Computed values

Calculations on ZrSe2 (R-3m) (+0.75% biaxial strain in the (0001) plane) with optB88-vdW yield a cell volume per atom of 26.8 Å^3/atom.
Calculations on TaAu6Al (P4/mmm) with AM05 yield a cell volume per atom of 16.9 Å^3/atom.
Calculations on Hf2Zn2Sn (Cmmm) with r2SCAN yield a cell volume per atom of 18.3 Å^3/atom.
With PBEsol, we obtain for ErCu4Zn (F-43m) a cell volume per atom of 14.1 Å^3/atom.
With r2SCAN, we obtain for Ga2BiAsO8 (Cmmm) a cell volume per atom of 10.6 Å^3/atom.
Calculations on K2NaLiZn2Se4 (C222) with PET-OMat-S (machine-learned potential) yield a cell volume per atom of 25.5 Å^3/atom.
Calculations on FrNaCuPo2 (I-4m2) with OFR2 yield a cell volume per atom of 33.0 Å^3/atom.
With r2SCANh, we obtain for half-Heusler HfIrBi (F-43m) a cell volume per atom of 21.7 Å^3/atom.
With r2SCANh+SOC, we obtain for NaSrZnAs (Imm2) a cell volume per atom of 25.2 Å^3/atom.
With MACE-MPA-0 (machine-learned potential), we obtain for InGa5P3Bi3 (P3m1) a cell volume per atom of 27.7 Å^3/atom.
Calculations on AlPbP (R3m) with PBEsol yield a cell volume per atom of 25.3 Å^3/atom.
With LAK, we obtain for HfPdAgAl (F-43m) a cell volume per atom of 17.6 Å^3/atom.
Calculations on CaLaRuCu (Amm2) with PBEsol yield a cell volume per atom of 22.3 Å^3/atom.
Calculations on K3RbGe2As4 (Cm) with PET-MAD-S 1.6 (machine-learned potential) yield a cell volume per atom of 31.8 Å^3/atom.
With PBEsol, we obtain for Ag2CuSnS4 (Fmm2) a cell volume per atom of 21.4 Å^3/atom.
With PBEsol, we obtain for MgZn3Se2Te2 (P3m1) a cell volume per atom of 26.2 Å^3/atom.
Calculations on Na2BiOF5 (I4mm) with r2SCAN yield a cell volume per atom of 16.7 Å^3/atom.
Calculations on Cu2In2STe3 (C2) with MACE-MPA-0 (machine-learned potential) yield a cell volume per atom of 28.8 Å^3/atom.
Calculations on Ag4CuAu3P4 (I-42m) with HSE06 yield a cell volume per atom of 17.6 Å^3/atom.
Calculations on Y2ScInN4 (P4/mmm) (+3% isotropic strain within the (001) plane) with LDA yield a cell volume per atom of 13.6 Å^3/atom.
With PBEsol, we obtain for AgSbSn2 (P4/mmm) a cell volume per atom of 23.7 Å^3/atom.
Calculations on zincblende magnesium telluride (-1% [001] uniaxial strain) with LAK yield a cell volume per atom of 34.6 Å^3/atom. In experiments on unstrained MgTe (P63mc), the volume is 33.00 Å³/atom (diffraction).
Calculations on HfZrTi2As2 (I4mm) (at a pressure of 2.5 GPa) with HSE06 yield a cell volume per atom of 17.1 Å^3/atom.
With HSE06, we obtain for chalcopyrite magnesium silicon phosphide a cell volume per atom of 20.7 Å^3/atom. Measurements on it find a volume of 20.65 Å³/atom (diffraction).